First-principles data

| formula | space group | case | observed | method | result |
|---|---|---|---|---|---|
| Cs3Rb2CuSb2 | R-3m | - | - | DFT-HSE06 | computed widest band gap in the vicinity of the Fermi level 1.637 eV; computed E_LUMO − E_HOMO 1.637 eV |
| BaZnCr2O8 | R-3, No. 148 | neutral Ba vacancy (VBa), 48 atoms/cell | - | r2SCANh | computed widest band gap in the vicinity of the Fermi level 3.031 eV; computed E_LUMO − E_HOMO 0.036 eV; total spin magnetic moment of the cell 2 Bohr magnetons; largest single-site spin moment (m_max) 0.160 Bohr magnetons |
| α-bismuth selenide | - | Lu incorporated on the Bi sublattice (LuBi), 1 out of 14 | undoped Bi2Se3 (R-3m): band gap 0.3 eV (298 K) | DFT (LDA) | computed widest band gap in the vicinity of the Fermi level 0.456 eV; computed E_LUMO − E_HOMO 0.456 eV |
| BaYF5 | C2/c, No. 15 | H incorporated on the F sublattice (HF) (2-fold site), 1 out of 20 | - | HSE12 | computed widest band gap in the vicinity of the Fermi level 7.147 eV; computed E_LUMO − E_HOMO 7.147 eV |
| elpasolite-type K2LiFeF6 | - | - | - | DFT-HSE06 | computed widest band gap in the vicinity of the Fermi level 5.118 eV; computed E_LUMO − E_HOMO 5.118 eV; largest single-site spin moment (m_max) 4.257 Bohr magnetons |
| scheelite-type yttrium orthovanadate | - | H incorporated on the O sublattice (H_{O}), 6.25% H-doped | undoped YVO4 (zircon, I41/amd): band gap 3.8 eV (single crystal, optical absorption and reflectance) | B3LYP | computed widest band gap in the vicinity of the Fermi level 2.766 eV; computed E_LUMO − E_HOMO 2.766 eV; total spin magnetic moment of the cell 1 Bohr magnetons; largest single-site spin moment (m_max) 0.680 Bohr magnetons |
| ordered Ga0.75Al0.25P | I2_12_12_1, No. 24 | In incorporated on the Al sublattice (InAl), 1 out of 4 | - | HSEsol+SOC | computed widest band gap in the vicinity of the Fermi level 2.123 eV; computed E_LUMO − E_HOMO 2.123 eV |
| chalcopyrite-type zinc germanium phosphide | - | - | band gap 2.0 eV (single crystal, absorption edge and electroreflectance) | DFT-HSE06 | computed widest band gap in the vicinity of the Fermi level 1.911 eV; computed E_LUMO − E_HOMO 1.911 eV |
| scheelite-type lutetium orthovanadate | - | Ca incorporated on the Lu sublattice (Ca_{Lu}), 1 out of 4 | undoped LuVO4 (I41/amd): band gap 3.8 eV (single crystal) | DFT-HSE06 | computed widest band gap in the vicinity of the Fermi level 3.675 eV; computed E_LUMO − E_HOMO 0.000 eV; total spin magnetic moment of the cell 1 Bohr magnetons; largest single-site spin moment (m_max) 0.159 Bohr magnetons |
| KTe3O6F | R-3, No. 148 | neutral F vacancy (VF), 44 atoms/cell | - | DD-r2SCANH | computed widest band gap in the vicinity of the Fermi level 2.799 eV; computed E_LUMO − E_HOMO 1.415 eV; total spin magnetic moment of the cell 1 Bohr magnetons; largest single-site spin moment (m_max) 0.035 Bohr magnetons |
| TiSi3O8 | C2, No. 5 | neutral O vacancy (VO) (site 1 of 4), 24 atoms/cell | - | DFT-HSE06 | computed widest band gap in the vicinity of the Fermi level 5.498 eV; computed E_LUMO − E_HOMO 5.498 eV |
| two-layer pseudowollastonite (calcium metasilicate) | - | B incorporated on the Si sublattice (BSi) (site 1 of 2), 1 out of 6 | - | DFT-HSE06 | computed widest band gap in the vicinity of the Fermi level 3.854 eV; computed E_LUMO − E_HOMO 2.620 eV; total spin magnetic moment of the cell 1 Bohr magnetons; largest single-site spin moment (m_max) 0.372 Bohr magnetons |